Calculated properties

At the DFT (r2SCAN) level, MnNaO$_5$V (Pmn2$_1$) shows a largest local magnetic moment (spin contribution) of 2.650 μ_B.
According to DFT (r2SCAN), Ti2NbHfO8 (Cmm2) (under an applied pressure of 5 GPa) (remark: doubtful) has a mean density of states in a window of roughly ±0.4 eV centred on E$_F$ of 0.290 states/eV per atom and a spin polarisation of the electronic states near the Fermi level of 69.79 %.
At the hybrid DFT (HSE06) level, a two-dimensional crystal of ordered Zr$_{0.25}$Ti$_{0.75}$S$_2$ shows a calculated minimum direct band gap of 1.014 eV.
At the DFT (r2SCAN) level, HfZrN2 (P3m1) shows a mean density of states in a window of roughly ±0.4 eV centred on E$_F$ of 0.239 states/eV per atom.
At the PBE+D4 level, AgAuGa$_4$ (Pmn2$_1$) (remark: doubtful: it includes the strain energy of another functional's geometry) shows a formation energy per atom of -0.06 eV per atom.
According to DFT (PBE), Ge3Sc2Se3Te3 (C2/m) (+1.6% uniaxial strain along [001]) has a longest Sc bond length in the first coordination shell of 3.060 Å and an average transverse strain of -0.448 %.
At the CHGNet 0.3.0 (machine-learned potential) level, Al$_2$FeLa$_3$O$_9$ (P4/mmm) shows an elastic constant C$_{44}$ of 89.92 GPa, a Hill-averaged Poisson ratio of 0.289, a polycrystalline longitudinal sound velocity of 6.745 km s⁻¹, a S-wave velocity of the polycrystalline material of 3.671 km s⁻¹ and a θ$_D$ from elastic constants of 540.6 K.
According to WC, O$_5$V$_2$ (I4/mmm) has a mean density of states in a window of roughly ±0.2 eV centred on E$_F$ of 0.299 states/eV per atom.
According to MEAM (force field), B2 MnNi (Pm$\bar{3}$m) ((001)-plane biaxial strain: -1%) (remark: without LO-TO splitting) has an ω$_{max}$(Γ) of 308 cm⁻¹.
At the DFT (r2SCAN) level, GaLiMo$_2$O$_8$ (P$\bar{1}$) (remark: doubtful) shows an effective mass of electrons of 4.70 m₀.
At the DFT (PBE) level, In$_3$N$_8$V$_3$ (Pm) ((001)-plane biaxial strain: +3.6%) shows a lattice parameter a of 8.430 Å, a length of lattice vector b of 3.459 Å, a unit-cell edge length c of 8.163 Å, a theoretical density of 4.711 g/cm³, a nearest-neighbor distance averaged over all atoms of 1.893 Å and a shortest N–X distance (X in the first shell) of 1.713 Å.
According to hybrid DFT (HSE06), CdO$_6$SnTi$_2$ (R3) (+5.4% shear, axes [0001] and [11$\bar{2}$0]) has a calculated VBM–CBM gap of 2.31 eV.
According to DFT (PBEsol), Cu$_2$Sc (P6/mmm) (3 GPa) has a mean density of states in a window of roughly ±0.2 eV centred on E$_F$ of 0.726 states/eV per atom and a ⟨v$_F$⟩ of 4.493 10⁵ m/s.
According to rev-vdW-DF2, Al$_3$B$_3$N$_5$P (P$\bar{6}$m2) has an average volume per atom of 13.4 A^3/atom.
According to SevenNet-l3i5 (machine-learned potential), ordered In$_{0.25}$Ga$_{0.25}$Al$_{0.5}$Sb (R3m) has a formation energy per atom of -0.14 eV per atom.
At the optB88-vdW level, Sr2In2O5 (Ima2) (on the lattice of Ba2In2O5) shows an effective mass of electrons of 0.25 m₀.
According to DFT (PBE), YAl3N4 (Cmmm) (+1.5% biaxial strain in the (001) plane) has an average volume per atom of 10.4 A^3/atom.
According to DFT (PBEsol), ordered PbGe$_{0.5}$Si$_{0.5}$O$_4$ (P$\bar{4}$m2) (in the unit cell of Sn$_2$GeSiO$_8$) has a calculated minimum direct band gap of 1.468 eV.
At the r2SCAN+rVV10 level, a two-dimensional crystal of Bi$_5$SbTe$_9$ (under an in-plane biaxial strain of -0.5%) shows a hole eff. mass (directional harmonic avg.) of 1.024 m₀.
At the DFT (PBEsol) level, a two-dimensional crystal of I$_2$Mn (+1% uniaxial strain along the shortest lattice vector) shows a lattice parameter a of 4.084 Å, a length of lattice vector b of 7.021 Å, a nearest-neighbor distance averaged over all atoms of 2.854 Å, a separation of the outermost nuclei along the surface normal of 3.249 Å, a shortest I–X distance (X in the first shell) of 2.854 Å and a longest I bond length in the first coordination shell of 2.860 Å.
At the DFT (PBE) level, TaWCo6 (P-6m2) (no spin) shows a mean density of states in a window of roughly ±0.2 eV centred on E$_F$ of 0.999 states/eV per atom and a relative energy (reference: run with ferromagnetic initial moments) of 0.09 meV per Co atom.
According to DFT (LDA), paraelectric LiNbO$_3$ (R$\bar{3}$c) has an average volume per atom of 10.3 A^3/atom. As measured, it has a volume of 10.29 Å³/atom (diffraction).
At the DFT (PBE) level, GeHfO$_4$ (I4$_1$/a) shows a lattice parameter a of 4.888 Å, a unit-cell edge length c of 10.59 Å, a theoretical density of 8.269 g/cm³, a nearest-neighbor distance averaged over all atoms of 1.851 Å, a shortest Ge–X distance (X in the first shell) of 1.795 Å and a longest Ge bond length in the first coordination shell of 1.795 Å. In the lab, it shows a = 4.85, c = 10.5 Å (scheelite).
According to MACE-MPA-0 (machine-learned potential), MgO$_6$OsSr$_2$ (Fm$\bar{3}$m) has an average volume per atom of 12.7 A^3/atom.